Computed values

rock-salt NbC, under biaxial strain of +2.4% in the (001) plane by PBEsol => density 7.609 g/cm³, mean distance to the nearest neighbour 2.207 Å, shortest distance from Nb to its first shell of neighbours 2.207 Å, longest distance from Nb to its first shell of neighbours 2.277 Å, strain normal to the (001) plane -0.758 % [measured: unstrained NbC (face-centred cubic, Fm-3m): density 7.82 g/cm³]
zinc-blende CdS by PBEsol => calculated band gap 0.99 eV [measured: band gap 2.42 eV (sphalerite, 298 K)]
Hf4NbN5 (Immm) by PBE => calculated band gap 0.00 eV
ZnO by PBE0@PBE => calculated smallest direct gap 3.185 eV [measured: band gap 3.35 eV (wurtzite, 300 K, direct)]
Y2NiSiS6 (P4/mmm) by MACE-MPA-0 (machine-learned potential) => lowest optical phonon at the zone centre (negative if imaginary) -158.0 cm⁻¹
Ta3Co3GeSi2 (P-6) by PBE => density of states within about 0.2 eV of the Fermi level 0.755 states/eV per atom
NaLiSO4 (P63) by PBE => calculated smallest direct gap 4.965 eV
orthorhombic NiGe (Pnma), +2% biaxial strain in the (001) plane by PBE => lattice constant a 5.509 Å, lattice constant b 3.548 Å, lattice constant c 5.728 Å, density 7.792 g/cm³, mean distance to the nearest neighbour 2.369 Å, shortest distance from Ni to its first shell of neighbours 2.369 Å [measured: NiGe (Pnma): a = 5.381, b = 3.428, c = 5.811 Å (diffraction, on the paper's own axes)]